First-principles data

When ε-Cu₃Sn in Pmmn is calculated with r2SCAN+SOC, the volume is 14.0 Å³/atom. As measured, it has a volume of 14.05 Å³/atom (diffraction).